First-principles data

delafossite silver aluminate (R-3m) by GGA-PBEsol → V/N 11.0 Å^3/atom [experiment: AgAlO2 (P63/mmc): volume 11.09 Å³/atom (diffraction)]
AgCu2Gd3O6 (C2/m) by HSE → V/N 16.5 Å^3/atom
IrNi2PtSi2 (P3m1) by SCAN → V/N 12.8 Å^3/atom
As2BaTi (P63/mmc) by GGA-PBEsol → V/N 23.6 Å^3/atom